First-principles data

| Crystal | Symmetry | System | Theory | V/N [Å³/atom] | experimental value |
|---|---|---|---|---|---|
| stannite Cu2HgSiTe4 | I-42m | +2% uniaxial strain along [100] | PET-MAD-S 1.6 (machine-learned potential) | 28.2 | - |
| zirconium trisulfide | #63 | under an applied pressure of 4.5 GPa | rev-vdW-DF2 | 19.4 | - |
| Sn₂Sb₂Te₃S₂ | #8 | -3% isotropic strain within the (100) plane | PBEsol | 28.1 | - |
| Nb3CrC3 | R3m | - | PBEsol | 11.3 | - |
| Mg₂Cu₃ZnS₆ | #10 | - | PET-OMAD-S (machine-learned potential) | 15.6 | - |
| VTaSiC3 | P3m1 | - | CHGNet 0.3.0 (machine-learned potential) | 12.0 | - |
| Nb8CuNi3Ag12 | R-3m | - | PBEsol | 16.2 | - |
| Pt₅Zn₃ | #65 | - | vdW-DF2 | 16.5 | - |
| LaY4LuO9 | Cm | - | r2SCAN | 14.1 | - |
| CdZn₅SSe₅ | #156 | - | Stillinger-Weber (force field) | 23.1 | - |
| monoclinic CoGe | C2/m | - | r2SCAN | 13.0 | - |
| CsCoC₄O₄ | #82 | - | PET-OMat-S (machine-learned potential) | 19.7 | - |
| Zr₃SiN | #63 | - | HSE06 | 16.4 | - |
| CS2 | Pbcn | - | HSE06+D3 | 30.3 | - |
| Al₂NbVO₈ | #51 | +1.2% isotropic strain within the (001) plane | HSE06 | 11.5 | - |
| Au₃Ag₄Pd₂In₃ | #156 | - | r2SCAN | 18.3 | - |
| Pd₄Cu₃Ga | #65 | ordering with Cmmm symmetry, 33% of pairs unlike | PBEsol | 13.2 | - |
| LuNi4Ga2Al | R-3m | - | SevenNet-0 (machine-learned potential) | 14.1 | - |
| AgHg₂InSe₄ | #40 | - | GAM | 31.9 | - |
| antimony pentachloride | #194 | - | r2SCAN+D3(BJ) | 30.7 | volume = 31.50 Å³/atom (diffraction) |
| BiSbOS₂ | #36 | - | r2SCAN | 22.3 | - |
| EuAg₂Cu₉ | #194 | - | PBE+U | 14.9 | - |
| ZrTaSn₂S₈ | #10 | - | r2SCAN+D3(BJ) | 22.5 | - |
| Pt₂Al₃ | #194 | under an applied pressure of 6 GPa | LDA | 16.0 | - |